FeGa (space group P4/mmm) | r2SCAN meta-GGA | volume 12.9 Å³ per atom; vs measured: FeGa (R-3m): volume = 13.33 Å³/atom (diffraction)
BaCO3 (space group Pmmn) | HSE06 hybrid DFT | volume 13.5 Å³ per atom; vs measured: BaCO3 (Pnma): volume = 15.19 Å³/atom (diffraction)
Sn5Se4S (space group R-3m) | optB86b-vdW | volume 26.7 Å³ per atom
ThMgAsN (space group R-3m) | r2SCAN meta-GGA | volume 20.8 Å³ per atom